DFT results

At the GGA-PBE level, ZrCaO3 (I4/mcm) shows an energy relative to the Pm-3m structure of -112.0 meV/atom.
According to DFT-LDA, β-Mo2N (+2% uniaxial strain along [001], other dimensions held) has a mean distance to the nearest neighbour of 2.082 Å, a shortest distance from N to its first shell of neighbours of 2.082 Å and a longest distance from N to its first shell of neighbours of 2.096 Å.
According to GGA-PBEsol, KYHf2O6 (Amm2) has a volume of 13.6 Å³ per atom.
According to MACE-MPA-0 (machine-learned potential), Ag3Br2I (I4/mmm) has an energy of formation of -0.40 eV per atom.
According to MACE-MPA-0 (machine-learned potential), a sheet of Sb2Se2Te (+3% biaxial strain in its plane) has a lowest optical phonon at the zone centre (negative if imaginary) of 42.56 cm⁻¹.
According to GGA-PBE, InAg2SbO5 (P4mm) has a volume of 15.0 Å³ per atom.
At the GGA-PBEsol level, AlInScN3 (P3m1) shows an energy of formation of -1.01 eV per atom.
Measurements on Bi (R-3m) find a volume of 35.38 Å³/atom (diffraction). At the r²SCAN level, Bi-V shows a volume of 31.3 Å³ per atom.
According to PBE0@PBE, a 2D sheet of ordered PbS0.5Se0.5 has a calculated band gap of 2.32 eV.
At the PBE+U level, Eu4PdSn (F-43m) shows a largest spin moment on one atom of 6.840 μB.
At the PBE+U level, Ni2ScLiO4 (P4/nmm) shows an energy of formation of -1.91 eV per atom.
According to MS2, ordered PtGe0.5Si0.5 (P4mm) has a volume of 14.9 Å³ per atom.
At the GGA-PBEsol level, ZrPbO3 (Pnma) (remark: doubtful: it includes the strain energy of another functional's geometry) shows an energy of formation of -2.55 eV per atom.
At the GGA-PBE level, ordered Ge2.5Si0.5N4 (Pm) (+2.4% shear strain between [010] and [001]) shows an energy relative to the unstrained cell of 1.590 meV/atom and a shear stress of 1.719 GPa.
At the GFN1-xTB (tight binding) level, ordered MoS1.75Se0.25 (P3m1) (-1.5% biaxial strain in the (0001) plane) (remark: doubtful: it relaxed to a cell whose proportions differ from the given one's by over 8%) shows a mean electron mass of 0.85 electron masses.
According to PET-OMat-S (machine-learned potential), PdIr3GeSi3 (Pm) (remark: without LO-TO splitting) has a top optical phonon of 406 cm⁻¹.